Calculated properties

DFT-PBEsol gives Rh2H3 (P-4m2) an atomic volume of 7.4 Å^3/atom. DFT-r2SCAN predicts that SrSn(CO3)2 (R3m) has an atomic volume of 12.6 Å^3/atom. DFT-PBE predicts that antiperovskite Cr3PtN has an atomic volume of 11.6 Å^3/atom. DFT-r2SCAN predicts that KOs2O6 (P-1) has an atomic volume of 12.4 Å^3/atom. Experiment gives KOs2O6 (Fd-3m) a volume of 14.25 Å³/atom (diffraction). DFT-r2SCAN gives IrAsSe (Pmn21) an atomic volume of 18.4 Å^3/atom. r2SCAN+rVV10 gives PbLuCuS3 (Cmcm) an atomic volume of 20.6 Å^3/atom. DFT-r2SCAN gives CaW2B6 (Immm) an atomic volume of 10.4 Å^3/atom. r2SCAN+rVV10 predicts that KZrSnF7 (Cmcm) has an atomic volume of 17.3 Å^3/atom. In the lab, KZrSnF7 (Pmna) shows a volume of 15.50 Å³/atom (diffraction).